Simulation summary

ordered GaTe0.25Se0.5S0.25 (P3m1)
functional: PBE+D3
V/N: 25.8 Å3/atom

CSi3 (P3m1)
functional: Tersoff (force field)
V/N: 15.2 Å3/atom

NiSbSe3 (C2/m), 4.5 GPa
functional: DFT (LDA)
V/N: 19.9 Å3/atom

rubidium iron molybdate (RbFeMo2O8) (P-3m1), uniaxial [1-100] strain of -3%
functional: DFT (LDA)
V/N: 15.8 Å3/atom

VAl3O6 (R3), +2% biaxial strain in the (0001) plane
functional: DFT (PBE)
V/N: 9.4 Å3/atom

Mo2As3 (C2/m)
functional: SevenNet-l3i5 (machine-learned potential)
V/N: 17.7 Å3/atom

zinc-blende ZnSe (F-43m)
functional: DFT (PBE)
V/N: 23.7 Å3/atom
experiment: volume 22.55 Å³/atom (diffraction)

Ti5Nb2N7 (C2/m), C2/m order with 33% unlike pairs
functional: PET-OMat-S (machine-learned potential)
V/N: 10.0 Å3/atom

ordered Cd0.5Zn0.5S0.5Se0.5 (R3m), biaxial ε∥ = +0.5%, (0001) plane
functional: DFT (PBEsol)
V/N: 23.6 Å3/atom

Ag7In5 (Imm2)
functional: PET-OMat-S (machine-learned potential)
V/N: 20.4 Å3/atom

Ti3Co3GeSi2 (P-6)
functional: PW91
V/N: 13.3 Å3/atom

HfSSe3V (P3m1), uniaxial [1-100] strain of +0.5%
functional: PBE+D3(BJ)
V/N: 21.0 Å3/atom

MnNi6Pt (P4/mmm)
functional: PET-OMat-S (machine-learned potential)
V/N: 11.7 Å3/atom

niobium disulfide (NbS2) (P-3m1)
functional: vdW-DF-cx
V/N: 18.5 Å3/atom

indium vanadate-III
functional: DFT (PBE)
V/N: 14.1 Å3/atom
experiment: volume 13.53 Å³/atom (diffraction)

AlB2-type TaB2 (P6/mmm)
functional: r²SCAN+rVV10
V/N: 9.1 Å3/atom
experiment: volume 8.90 Å³/atom (diffraction)